| crystal | symmetry | system | functional | remark | result | observed |
|---|---|---|---|---|---|---|
| K2TiS3 | C2/c | Bi substituting for Ti, 1 in 4 | hybrid DFT (HSE06) | doubtful: a missing or small moment may come from starting with too little spin, or none | calculated widest gap near the Fermi level 1.503 eV; calculated gap between filled and empty levels 0.000 eV; net spin moment of the cell 0.000 μB; largest spin moment on one atom 0.000 μB | - |
| SrCaMnO4 | I4mm, #107 | neutral Sr monovacancy, periodic cell with 28 atoms | hybrid DFT (HSE06) | - | calculated widest gap near the Fermi level 1.326 eV; calculated gap between filled and empty levels 0.402 eV; net spin moment of the cell 0.000 μB; largest spin moment on one atom 2.623 μB | - |
| GaAl3P4 | Pmm2, #25 | neutral Al-on-Ga antisite defect, biaxially strained by -0.75% in the (100) plane ({110} in cubic notation), cell of 32 atoms | EV93 | - | calculated widest gap near the Fermi level 1.993 eV; calculated gap between filled and empty levels 1.993 eV | - |
| β-CsBiS2 | P21/c | neutral S vacancy (6-fold site), 32-atom cell | hybrid DFT (HSE06) | - | calculated widest gap near the Fermi level 1.437 eV; calculated gap between filled and empty levels 1.437 eV | undoped CsBiS2 (β, CsSbS2 type, P21/c): band gap = 1.43 eV |
| C6NH6Br3 | P2_1/m, #11 | neutral C monovacancy (site 6 of 6), periodic cell with 32 atoms | PBEsol+D3(BJ) | - | calculated widest gap near the Fermi level 2.345 eV; calculated gap between filled and empty levels 0.315 eV | - |
| KLiBr2 | Cmcm | neutral Li vacancy, 32-atom cell | DD-r²SCANH | - | calculated widest gap near the Fermi level 5.790 eV; net spin moment of the cell 1 μB; largest spin moment on one atom 0.246 μB | - |
| Rb2KTlI4 | P2/m, #10 | neutral I monovacancy (next to 2 K, 3 Rb and 1 Tl), periodic cell with 32 atoms | DD-RSH-CAM | - | calculated widest gap near the Fermi level 3.299 eV; calculated gap between filled and empty levels 1.796 eV; net spin moment of the cell 1 μB; largest spin moment on one atom 0.236 μB | - |
| MgZn2SSe2 | Cm, #8 | I at the Se position (site 3 of 4), substitution level 1/8 | DFT (LDA) | - | calculated widest gap near the Fermi level 1.555 eV; calculated gap between filled and empty levels 0.000 eV | - |
| Ga7PAs6 | Cm, #8 | neutral Ga monovacancy (site 6 of 7), periodic cell with 42 atoms | DFT (LDA) | - | calculated widest gap near the Fermi level 0.346 eV; calculated gap between filled and empty levels 0.000 eV | - |
| Ag2In2STe3 | C2, #5 | O at the S position, substitution level 1/4 | DD-RSH-CAM | - | calculated widest gap near the Fermi level 1.006 eV; calculated gap between filled and empty levels 1.006 eV | - |
| KNbO3 | Pm | - | hybrid DFT (HSE06) | - | calculated widest gap near the Fermi level 3.423 eV; calculated gap between filled and empty levels 3.423 eV | - |
| titanite-type CaAlSiO4F | - | Bi at the Si position, substitution level 1/4 | hybrid DFT (HSE06) | - | calculated widest gap near the Fermi level 2.703 eV; calculated gap between filled and empty levels 1.577 eV; net spin moment of the cell 1 μB; largest spin moment on one atom 0.257 μB | - |
| Na3CrCl6 | P-31c, #163 | Br at the Cl position, substitution level 1/24 | HISS | - | calculated widest gap near the Fermi level 4.621 eV; calculated gap between filled and empty levels 4.621 eV; net spin moment of the cell 12 μB; largest spin moment on one atom 2.919 μB | - |
| MgCd2Zn3S6 | Cm, #8 | - | DD-r²SCANH | - | calculated widest gap near the Fermi level 3.584 eV; calculated gap between filled and empty levels 3.584 eV | - |
| zirconium tungstate | Pmn2_1, #31 | neutral W monovacancy (site 2 of 2), periodic cell with 44 atoms | DFT-PBEsol | - | calculated widest gap near the Fermi level 1.812 eV; calculated gap between filled and empty levels 1.812 eV | undoped ZrW2O8 (P213): optical gap = 4.0 eV (at an unstated temperature) |
| Cd4SnGeO8 | C2/m, #12 | neutral O monovacancy (next to 1 Ge), periodic cell with 28 atoms | HISS | - | calculated widest gap near the Fermi level 1.022 eV; calculated gap between filled and empty levels 1.022 eV | - |